Al1 B3 N4 in Imm2, #44, at 3 GPa by HSE03 -> calculated minimum direct band gap 3.833 eV
GeSi3 in P3m1, -1% biaxial strain in the (10-10) plane by LDA -> calculated minimum direct band gap 0.690 eV
Ge1 Si1 in P-3m1, #164 by GFN1-xTB (tight binding) -> calculated minimum direct band gap 0.478 eV
GeSi5N8 in Pm, -1.5% biaxial strain in the (001) plane by HSE06@PBE -> calculated minimum direct band gap 5.701 eV
monoclinic cobalt diarsenide, [010], [001] shear strain component = +3% by PBE -> calculated minimum direct band gap 0.273 eV; vs experiment: unstrained CoAs2 (P21/c): band gap 0.35 eV (thermal gap, approximate)
Hf2 O8 Ti1 Zr1 in P-42m, #111, -2.4% biaxial strain parallel to (001) by PW91 -> calculated minimum direct band gap 3.359 eV
Hf1 O8 Ti3 in Cmmm, #65, +2% uniaxial deformation along [100] by PBEsol -> calculated minimum direct band gap 2.051 eV
chalcopyrite-type zinc germanium phosphide, uniaxially strained by +1.5% along [001], zero transverse strain by PBEsol -> calculated minimum direct band gap 1.319 eV; vs experiment: unstrained ZnGeP2 (I-42d): smallest direct gap 2.34 eV (300 K, reflectance spectra)
Al1 N6 Sc5 in C2/m, #12, +1.6% biaxial strain parallel to (001) by PBE -> calculated minimum direct band gap 0.673 eV
TlGaF4 in I-4m2 by LDA -> calculated minimum direct band gap 4.084 eV
Al3 Ga3 In2 N8 in Pm, #6, -1% biaxial strain parallel to (001) by PBEsol -> calculated minimum direct band gap 1.012 eV
Ga1 In1 O3 in R-3, #148 by HSE06@PBE -> calculated minimum direct band gap 3.212 eV; vs experiment: Ga1 In1 O3 (β-Ga2O3 type, C2/m): band gap 3.3 eV (approximate)
In1 O3 Sc1 in R-3, #148, +0.5% biaxial strain parallel to (0001) by r2SCAN -> calculated minimum direct band gap 3.671 eV
Al3 N5 Y2 in I4/mmm, #139 by r2SCAN -> calculated minimum direct band gap 0.741 eV
GeSiN2O in Cm, +3% uniaxial strain along [010] by PBE+D3(BJ) -> calculated minimum direct band gap 3.224 eV
Ag1 Cu1 S3 Th1 in Cmcm, #63 by HSE06 -> calculated minimum direct band gap 2.787 eV
AlB5N3P3 in Cm, -1.6% biaxial strain in the (001) plane by r2SCAN -> calculated minimum direct band gap 1.004 eV
C2 Na2 Pd1 in P-3m1, #164, +2% biaxial strain parallel to (0001) by PBE -> calculated minimum direct band gap 0.882 eV; vs experiment: unstrained C2 Na2 Pd1 (P-3m1): smallest direct gap 2.09 eV (powder, diffuse reflectance)
rock-salt CsBr in Fm-3m, at 1 GPa by LDA -> calculated minimum direct band gap 4.530 eV; vs experiment: CsBr (Pm-3m) at ambient pressure: band gap 7.3 eV
H2 K1 O3 P1 Te1 in Cm, #8 by PBE0@PBE -> calculated minimum direct band gap 4.887 eV
CdSnO3 in R32 by PBE0@PBE -> calculated minimum direct band gap 2.728 eV; vs experiment: CdSnO3 (Pnma): optical gap 3.0 eV (at an unstated temperature)
SnO (tin monoxide) in Pmn2_1, #31, -1% biaxial strain parallel to (010) by HSE03 -> calculated minimum direct band gap 2.513 eV; vs experiment: unstrained SnO (P4/nmm): smallest direct gap 2.27 eV
Sn2ZrTiO6 in Pmm2 by HSE06 (remark: doubtful: the step to a band edge, which was taken from another method's bands, may not hold here) -> calculated minimum direct band gap 2.859 eV
As3 Ga6 P2 Sb1 in Cm, #8, [100], [010] shear strain component = +2.25% by r2SCAN -> calculated minimum direct band gap 0.543 eV
Ba1 O6 Sn1 Sr1 Ti1 in Pmmm, #47 by r2SCAN -> calculated minimum direct band gap 3.298 eV
Sr2ZrSnO6 in I4/m, -0.75% biaxial strain in the (001) plane by r2SCAN -> calculated minimum direct band gap 4.875 eV
YInSc8Ga2N12 in C2/m by HSE03 -> calculated minimum direct band gap 1.400 eV
14H-silicon carbide, -3.6% biaxial strain parallel to (0001) by HSE06@PBE -> calculated minimum direct band gap 3.896 eV; vs experiment: unstrained SiC (3C, F-43m): smallest direct gap 6.0 eV (298 K)
Ge1 O8 Si2 Sn1 in Immm, #71, +2% uniaxial deformation along [100] by PBE0@PBE -> calculated minimum direct band gap 5.098 eV
Bi1 O6 Pb2 Ta1 in Pmm2, #25 by TPSS -> calculated minimum direct band gap 1.607 eV
ZrSiO4 in Cmmm, on the lattice of ZrTiO4 by PBEsol -> calculated minimum direct band gap 1.166 eV
Bi4 Se3 Te3, 2D slab, lattice fixed to that of Bi4S3Te3 by PBE -> calculated minimum direct band gap 1.344 eV